Simulation summary

Mg8ZnGa2 (C2/m) / DFT (r2SCAN) / enthalpy of formation: -0.08 eV per atom
LaYPdAu (F-43m) / DFT (r2SCAN) / enthalpy of formation: -0.81 eV per atom
TlVI3 (C2/c, no. 15) / r²SCAN+U+rVV10 / enthalpy of formation: -0.72 eV per atom
Mn2Pd5Ga (Pbam, no. 55) / DFT (r2SCAN) / enthalpy of formation: -0.57 eV per atom
Ti2TaVC4 (P2/m, no. 10) / DFT (r2SCAN) / enthalpy of formation: -0.82 eV per atom
Co2FeSe4 (C2/m, no. 12) / DFT (r2SCAN) / enthalpy of formation: -0.30 eV per atom
Fe3Si (P4/mmm, no. 123) / DFT (r2SCAN) / enthalpy of formation: -0.14 eV per atom [experiment: Fe3Si (Fm-3m): formation enthalpy -80.39 kJ/mol (298 K, calorimetry by Körber and Oelsen)]
HgMoCl6 (P-1, no. 2) / r²SCAN+U+rVV10 / enthalpy of formation: -0.92 eV per atom
Co4NiPt5 (P4/mmm, no. 123) / DFT (r2SCAN) / enthalpy of formation: -0.13 eV per atom
Ag2BiPuSe4 (P2/m, no. 10) / DFT (r2SCAN) / enthalpy of formation: -0.77 eV per atom
Sr2MgMoO6 (P21/c, no. 14) / DFT (r2SCAN) / enthalpy of formation: -2.90 eV per atom
Sr2Ag2In3 (C2/m, no. 12) / DFT (r2SCAN) / enthalpy of formation: -0.39 eV per atom
Ba2Ga5Al3 (Ibam, no. 72) / DFT (r2SCAN) / enthalpy of formation: -0.44 eV per atom
C15H18N2O3 (P21, no. 4) / r²SCAN+rVV10 / enthalpy of formation: -0.25 eV per atom
LaMg2Ag3 (P4/mmm) / DFT (r2SCAN) / enthalpy of formation: -0.20 eV per atom
La2ScAu3Ge4 (P-4m2, no. 115) / DFT (r2SCAN) / enthalpy of formation: -0.75 eV per atom